First-principles data

crystal & space group & case & functional & remark & result & lab value \\
\hline
CdZn3Se3Te & R3m & - & r2SCAN+SOC & doubtful: it includes the strain energy of another functional's geometry & formation enthalpy -0.73 eV/atom & - \\
CsCuAlF$_6$ (cesium copper aluminum fluoride) & C2, no. 5 & - & HSE06 hybrid DFT & without LO-TO splitting & maximum zone-center phonon frequency (no LO-TO splitting) 618 1/cm & - \\
TiPdSi (titanium palladium silicide) & F$\bar{4}$3m, no. 216 & - & GGA-PBEsol & - & formation enthalpy -0.70 eV/atom & - \\
LiHgBiF6 & P3 & - & HSE06 hybrid DFT & - & calculated smallest valence-to-conduction band gap at the same k-point 5.495 eV & - \\
scheelite zirconium germanate & - & - & PET-OMat-S+D3(BJ) (machine-learned potential) & - & Tr(κ$_L$)/3 at 300 K 11.16 W/mK; κ$_{ph}$(300 K) perpendicular to the c axis 12.82 W/mK; κ$_L$ along the c axis at 300 K 7.828 W/mK; mean phonon thermal conductivity κ$_{ph}$ at 300 K, excluding phonon-isotope scattering 11.38 W/mK & - \\
Li$_2$SnF$_6$ (lithium hexafluorostannate) & P$\bar{3}$1m, no. 162 & - & r2SCAN meta-GGA & - & volume per atom 10.6 Å³ per atom & - \\
LaZnGa2 & R-3m & on the lattice of LaAuGa2 & r2SCAN meta-GGA & - & DOS within ~0.2 eV of E$_F$ 0.342 states/eV per atom; mean carrier speed at the Fermi energy 6.094 10⁵ m/s; direction-averaged Drude plasma frequency 4.023 eV; Drude plasma frequency for light polarized in the basal plane 4.039 eV; c-axis Drude plasma frequency 3.992 eV; mean ρ$_0$ × λ over crystal directions 20.36 10⁻¹⁶ Ω m² & - \\
Ni$_2$In intermetallic & Fd$\bar{3}$m, no. 227 & - & DFT-LDA & - & volume per atom 13.0 Å³ per atom & Ni2In (P63/mmc): volume = 13.56 Å³/atom (diffraction) \\
Mg2STe & R-3m & - & PBEsol on HSE06 bands+SOC & - & isotropically averaged electron mobility μ$_e$ at 300 K 164.4 cm²/(V s); mobility of electrons within the basal plane at T = 300 K 168.2 cm²/(V s); μ$_n$ (∥ c, T = 300 K) 156.8 cm²/(V s); μ$_p$ at 300 K (isotropic average) 68.75 cm²/(V s); hole mobility within the (001) plane at 300 K 99.54 cm²/(V s); μ$_h$ (∥ c, 300 K) 7.175 cm²/(V s) & - \\
Ca$_8$Cd$_3$Ag intermetallic & P422, no. 89 & - & GGA-PBEsol & - & elastic stiffness constant C$_{33}$ 36.07 GPa; elastic stiffness constant C$_{44}$ 12.55 GPa; Hill-averaged Poisson ratio 0.330; aggregate compressional wave velocity V$_P$ 3.600 km s⁻¹; speed of sound (shear waves, polycrystal) 1.816 km s⁻¹; Debye temperature (elastic) 191.4 K & - \\
MgAgPdAu intermetallic & Pmmm, no. 47 & - & DFT-LDA & - & formation enthalpy -0.49 eV/atom & - \\
CdHgTe$_2$ (cadmium mercury telluride) & I$\bar{4}$2d, no. 122 & - & GGA-PBEsol & without LO-TO splitting & maximum zone-center phonon frequency (no LO-TO splitting) 151 1/cm & - \\
TiTaMoRu intermetallic & P4mm, no. 99 & - & SevenNet-l3i5 (machine-learned potential) & without LO-TO splitting & maximum zone-center phonon frequency (no LO-TO splitting) 266 1/cm & - \\
Ag$_2$ZnSiSe$_4$ & Pmn2$_1$, no. 31 & - & DFT-LDA & - & electron effective mass 0.08 m_0 & - \\
Mg2SSe & R-3m & +1% biaxial strain in the (0001) plane, other dimensions held & PET-OMAD-S+D3(BJ) (machine-learned potential) & - & lowest ω$_{opt}$(Γ) (< 0 if imaginary) 138.2 1/cm & - \\
SrCu$_2$Sn$_2$ intermetallic & C2/m, no. 12 & -1% uniaxial strain parallel to [001] & r2SCAN meta-GGA & - & lattice parameter a 11.30 angstrom; b 4.332 angstrom; lattice parameter c 4.787 angstrom; density 6.741 g/cm³; mean NN distance 2.710 angstrom; shortest center-to-vertex distance in the Sr coordination polyhedron 3.186 angstrom & SrCu2Sn2 (C2/m): a = 11.197, b = 4.322, c = 4.859 Å (single crystal, diffraction, on the paper's own axes) \\
BaGaNbO$_5$ (barium gallium niobium oxide) & C2/c, no. 15 & - & r2SCAN meta-GGA & - & electron effective mass 1.04 m_0 & - \\
BaAg$_2$P$_4$ (barium silver phosphide) & Fddd, no. 70 & - & MS1 & doubtful: it includes the strain energy of another functional's geometry & formation enthalpy -0.31 eV/atom & - \\
Ag$_2$CdSiSe$_4$ & I$\bar{4}$2m, no. 121 & -0.5% uniaxial strain parallel to [001] & SevenNet-l3i5+D3(BJ) (machine-learned potential) & - & lowest ω$_{opt}$(Γ) (< 0 if imaginary) 19.43 1/cm & - \\
BaTe$_3$ (barium tritelluride) & Cmcm, no. 63 & - & r2SCAN meta-GGA & without LO-TO splitting & maximum zone-center phonon frequency (no LO-TO splitting) 188 1/cm & - \\
InGaAlN$_3$ (indium gallium aluminum nitride) & Cm, no. 8 & - & SevenNet-0 (machine-learned potential) & - & lowest ω$_{opt}$(Γ) (< 0 if imaginary) 134.6 1/cm & - \\
Rh2Cu3 & I4/mmm & at 16 GPa & HISS & doubtful: it relaxed to a cell whose proportions differ from the given one's by over 8% & volume per atom 12.0 Å³ per atom & - \\
SrNb$_2$Si$_2$C & P4/mmm, no. 123 & - & HSE06 hybrid DFT & - & elastic stiffness constant C$_{33}$ 220.1 GPa; elastic stiffness constant C$_{44}$ 83.09 GPa; Hill-averaged Poisson ratio 0.249; aggregate compressional wave velocity V$_P$ 6.897 km s⁻¹; speed of sound (shear waves, polycrystal) 3.986 km s⁻¹; Debye temperature (elastic) 504.3 K & - \\
Al$_3$Pt intermetallic & Pm$\bar{3}$m, no. 221 & - & HSE06 hybrid DFT & - & lowest ω$_{opt}$(Γ) (< 0 if imaginary) 98.60 1/cm & - \\